DFT results

In experiments on PbBr2 (Pnma), the band gap is 4.1 eV (8 K, two-photon excitation spectroscopy). DFT (LDA) predicts that PbBr$_2$ in P4$_2$/mnm has a theoretical smallest direct gap of 2.498 eV.
GW (G0W0@PBE) gives calcite-type ScBO3 in R-3c (at 6 GPa) a theoretical smallest direct gap of 7.066 eV.